Task: estimate the WC result for 2H-zinc selenide (-4.5% biaxial strain in (10-10), no Poisson relaxation).
Answer: calculated minimum vertical band gap 1.783 eV
Measurements on unstrained ZnSe (wurtzite, P63mc) find a band gap of 2.8 eV (0 K, direct).

Q: What does PET-OMat-S (machine-learned potential) give for TaIrRhZn [I-4m2]?
A: The C$_{44}$ is 113.4 GPa, the Poisson's ratio (Voigt–Reuss–Hill average) is 0.333, the longitudinal wave speed c$_{L}$ in a polycrystal is 4.792 km s⁻¹, the polycrystalline shear wave velocity is 2.399 km s⁻¹ and the θ$_{D}$ from elastic constants is 324.8 K.

Task: estimate the HSE06 result for Ti$_{4}$AuSiN$_{2}$ [P-6m2].
Answer: volume 12.6 Å³ per atom

Task: estimate the PBEsol result for InAl$_{5}$AsSb$_{5}$ [P3m1] (under biaxial strain of +3% in the (11-20) plane) (remark: without LO-TO splitting).
Answer: maximum zone-center phonon frequency (no LO-TO splitting) 333 cm-1

Q: What does PBEsol give for chalcopyrite cadmium silicon phosphide (uniaxial [110] strain of +2.4%)?
A: The strain energy per atom is 3.706 meV per atom and the uniaxial stress (tension positive) is 2.336 GPa.

Task: estimate the r2SCAN result for Ti$_{2}$Ta$_{3}$VC$_{4}$ [C2].
Answer: volume 12.3 Å³ per atom

Q: What does PBEsol give for BaMgPt$_{2}$Si [I-4m2]?
A: The C$_{33}$ is 117.9 GPa, the C$_{44}$ is 35.23 GPa, the direction-averaged Drude plasma frequency is 4.639 eV, the free-carrier plasma energy in the ab plane is 5.143 eV, the bare c-axis plasma frequency ω$_{p}$,c is 3.416 eV and the bulk resistivity × MFP, directional mean is 13.14 10⁻¹⁶ Ω m².

Task: estimate the rev-vdW-DF2 result for K$_{3}$LuBr$_{6}$ [C2/m].
Answer: enthalpy of formation -2.10 eV/atom

Task: estimate the PET-OMAD-S (machine-learned potential) result for silver phosphate (Ag$_{3}$PO$_{4}$) [P-3m1].
Answer: softest optical mode frequency at q = 0 (negative if unstable) 48.00 cm-1

Q: What does PBEsol+D3(BJ) give for antifluorite sodium oxide?
A: The volume is 13.5 Å³ per atom.
In the lab, Na2O (Fm-3m) shows a volume of 14.25 Å³/atom (diffraction).

Task: estimate the r2SCAN result for Zn$_{2}$Ge$_{2}$PAs$_{3}$ [C2].
Answer: enthalpy of formation -0.24 eV/atom

Task: estimate the r2SCAN result for Ti2RhPtAl2 [P-6m2].
Answer: enthalpy of formation -0.90 eV/atom

Q: What does PBEsol give for Cd$_{2}$Zn$_{2}$SeS$_{3}$ [C2] (remark: without LO-TO splitting)?
A: The maximum zone-center phonon frequency (no LO-TO splitting) is 311 cm-1.

Q: What does vdW-DF-C09 give for FeNiP [P-62m] (shear strain of +3.6% between the [11-20] and [0001] directions)?
A: The electronic DOS in a window of about ±0.2 eV centered on the Fermi energy is 0.716 states/eV per atom, the spin polarisation of the electronic states near the Fermi level is -64.68 % and the maximum site-projected spin moment is 1.446 μ_B.

Task: estimate the PET-MAD-S 1.6 (machine-learned potential) result for silver cadmium iodide (Ag$_{2}$CdI$_{4}$) [P-42m].
Answer: bulk elastic modulus 16 GPa

Q: What does PET-OMat-S (machine-learned potential) give for AuGeAs$_{2}$ [C2/m] (under biaxial strain of +0.75% in the (010) plane)?
A: The volume is 20.9 Å³ per atom.

Q: What does PET-OMat-S (machine-learned potential) give for BeZn$_{3}$S$_{2}$Se$_{2}$ [Cmm2] (under biaxial strain of -1% in the (001) plane)?
A: The volume is 20.1 Å³ per atom.

Q: What does HISS give for La$_{4}$SnSe$_{3}$ [I4/mmm]?
A: The electronic DOS in a window of about ±0.2 eV centered on the Fermi energy is 0.329 states/eV per atom, the arithmetic mean of the Voigt and Reuss shear moduli is 38.53 GPa, the VRH-averaged elastic modulus E is 97.00 GPa, the C$_{11}$ is 163.4 GPa, the C$_{12}$ is 18.01 GPa and the C$_{13}$ is 18.53 GPa.

Task: estimate the HSE06 result for Zr$_{2}$Pd$_{2}$LiAg [Amm2].
Answer: volume 17.6 Å³ per atom

Task: estimate the r2SCAN result for Ta$_{4}$NiIr$_{7}$ [C2/m] (under biaxial strain of +2% in the (001) plane).
Answer: electronic DOS in a window of about ±0.4 eV centered on the Fermi energy 0.551 states/eV per atom, strain energy per atom 17.62 meV per atom and average in-plane stress (tensile positive) 9.175 GPa

Task: estimate the HSE06 result for aluminum antimonide (AlSb) [P6$_{3}$/mmc] (remark: without LO-TO splitting).
Answer: maximum zone-center phonon frequency (no LO-TO splitting) 307 cm-1
Experiment gives AlSb (F-43m) a highest zone-centre phonon of 319 cm⁻¹ (infrared reststrahlen reflectivity).

Task: estimate the DD-r2SCANH result for Sc$_{2}$AlF$_{9}$ [P-3m1] (under biaxial strain of -1.6% in the (0001) plane).
Answer: calculated bandgap energy 13.42 eV

Q: What does HSE06 give for RbSnH [P21/m] (on the lattice of KSnH)?
A: The calculated minimum vertical band gap is 1.077 eV.

Task: estimate the SevenNet-l3i5 (machine-learned potential) result for ZrPdAg2 [I4/mmm].
Answer: volume 18.1 Å³ per atom